formula  symmetry  case  method  remark  V/N [Å³/atom]  experimental value
Pb₃ZrTi₂O₉  P4mm, no. 99  (001) plane strained biaxially by -2%  SevenNet-l3i5 (machine-learned potential)  doubtful: it relaxed to a cell whose proportions differ from the given one's by over 8%  15  -
HgTe  P3221  at 0.5 GPa  r2SCAN  -  32  HgTe (F-43m) at ambient pressure: volume = 33.50 Å³/atom (diffraction)
In₂AlGaO₆  Cm, no. 8  (001) plane strained biaxially by +1.5%  MACE-MPA-0 (machine-learned potential)  -  13  -
double perovskite BYNO  -  -  SevenNet-l3i5 (machine-learned potential)  -  16  volume = 14.99 Å³/atom (diffraction)